Calculated properties

SevenNet-0 (machine-learned potential) run on Si2GeO6 (#21), (100) biaxial strain, ε = -2% finished: E_strain = 6.208 meV atom⁻¹, direction-averaged in-plane stress σip (positive for tension) = -3.325 GPa
MS2 run on Pt (Fm-3m) finished: volume per atom = 14.9 Å³ per atom; vs measured: volume 15.09 Å³/atom (diffraction)
MEAM (force field) run on LiMg7 (P-6m2), +1% biaxial strain in the (0001) plane, other dimensions held finished: E_strain = 1.084 meV atom⁻¹, direction-averaged in-plane stress σip (positive for tension) = 0.743 GPa
SevenNet-0 (machine-learned potential) run on K4NaCl5 (I4/mmm), at 4 GPa finished: volume per atom = 26.4 Å³ per atom
DFT-PBEsol run on cubic lead titanate (#221) finished: Poisson's ratio from the Hill-averaged bulk and shear moduli = 0.276, polycrystalline P-wave velocity = 6.296 km s⁻¹, vt (polycrystal) = 3.505 km s⁻¹, ΘD (elastic) = 505.3 K; vs measured: PbTiO3 (phase not stated): Poisson's ratio 0.2 (approximate, ceramic with PbTiO3 main phase); PbTiO3 (P4mm): Debye temperature 337 K (polycrystal, calorimetric, specific heat)
DFT-PBEsol run on YScAl2O6 (#121) finished: density ρ = 4.885 g/cm3, average nearest-neighbor distance ⟨dNN⟩ = 1.935 angstrom, lattice constant a = 5.142 angstrom, c lattice constant = 7.297 angstrom, average Y-site bond length (20 nearest neighbors) = 2.820 angstrom
DFT-PBEsol run on Sn2GeSiO8 (#10), (001) biaxial strain, ε = +1.5% finished: orientationally averaged effective hole mass (harmonic average) = 1.532 m_0, E_strain = 4.455 meV atom⁻¹, direction-averaged in-plane stress σip (positive for tension) = 4.862 GPa
DFT (LDA) run on Ti2CN (#166), (0001) biaxial strain, ε = +1.5% finished: lattice strain perpendicular to the (0001) planes = -0.885 %
AM05 run on ZrHfN2 (#187) finished: DOS within ~0.2 eV of EF = 0.258 states/eV per atom
PET-OMAD-S (machine-learned potential) run on Ni3Sn2Sb2 (#12), (100) biaxial strain, ε = +2% finished: volume per atom = 18.1 Å³ per atom
DFT (LDA) run on InAg3Li4S4 (#215) finished: ΔEf = -0.66 eV per atom
DFT-PBE run on Ba2ZrTiO6 (#38), uniaxially strained by +1% along [100] finished: volume per atom = 14.5 Å³ per atom
rev-vdW-DF2 run on B2 HfOs, (111) biaxial strain, ε = +2% (remark: without LO-TO splitting) finished: highest Γ-point phonon frequency = 160 1/cm
vdW-DF-cx run on Cu2CN2 (#139), (100) biaxial strain, ε = -0.75% finished: E_strain = 0.240 meV atom⁻¹, direction-averaged in-plane stress σip (positive for tension) = -0.654 GPa
PET-OMat-S (machine-learned potential) run on EuGeP2 (#156) (remark: without LO-TO splitting) finished: highest Γ-point phonon frequency = 370 1/cm
DFT-PBEsol run on trigonal tellurium (#152) finished: volume per atom = 31.9 Å³ per atom; vs measured: volume 33.99 Å³/atom (diffraction)
MACE-MPA-0+D3(BJ) (machine-learned potential) run on Hf2SiGeO8 (#82) finished: single-crystal elastic constant C44 = 82.90 GPa, Poisson's ratio from the Hill-averaged bulk and shear moduli = 0.310, polycrystalline P-wave velocity = 6.781 km s⁻¹, vt (polycrystal) = 3.560 km s⁻¹, ΘD (elastic) = 548.5 K
SevenNet-0+D3(BJ) (machine-learned potential) run on Hf2Zr3O10 (#166) finished: minimum optical phonon frequency ω_min at the Γ point (imaginary modes negative) = 72.97 1/cm
PBE0 run on Mg2TiSiO6 (#146), uniaxially strained by +1% along [0001] finished: calculated bandgap = 5.89 eV
DFT-PBEsol run on manganese telluride (#194), (0001) biaxial strain, ε = +3.6% finished: largest single-site spin moment (m_max) = 3.965 μB, direction-averaged in-plane stress σip (positive for tension) = 2.679 GPa; vs measured: unstrained MnTe (NiAs type, P63/mmc): ordered moment 5 μB (for Mn)
PBE+D3(BJ) run on InGa7Se7S (#156), uniaxially strained by -1% along [11-20] finished: volume per atom = 24.7 Å³ per atom
DFT-PBE run on indium(I) iodide (#225) finished: energy per atom referenced to the Cmcm structure = 3.83 meV atom⁻¹
PET-OMat-S+D3(BJ) (machine-learned potential) run on YAgSTe (#25) finished: volume per atom = 24.6 Å³ per atom
SevenNet-l3i5+D3(BJ) (machine-learned potential) run on ScIn2AlO6 (#146), uniaxially strained by +3% along [1-100] finished: E_strain = 6.670 meV atom⁻¹, axial stress under uniaxial loading (tensile positive) = 6.239 GPa
MACE-MPA-0 (machine-learned potential) run on TiTaO4 (#115) finished: minimum optical phonon frequency ω_min at the Γ point (imaginary modes negative) = -136.4 1/cm
MACE-MPA-0 (machine-learned potential) run on PbSnS2 (#74) finished: volume per atom = 26.2 Å³ per atom
DFT-PBE run on MgGeO2 (#12) finished: ΔEf = -1.70 eV per atom
AM05 run on Li2Pt7Pd7 (#8), (010) biaxial strain, ε = -0.8% finished: DOS within ~0.4 eV of EF = 1.078 states/eV per atom
PET-OMat-S (machine-learned potential) run on CdHgC2S6 (#148) finished: volume per atom = 21.4 Å³ per atom
PET-MAD-S 1.6 (machine-learned potential) run on Sr6SnPbO2 (P4/mmm), P4/mmm order with 33% unlike pairs finished: ΔE relative to the Fm-3m configuration = -0.291 meV atom⁻¹
DFT (LDA) run on Cd2FeClBr5 (#156) finished: calculated bandgap = 0.00 eV
DFT-PBE run on CaZnPt3O8 (#160) finished: electron effective mass = 1.21 m_0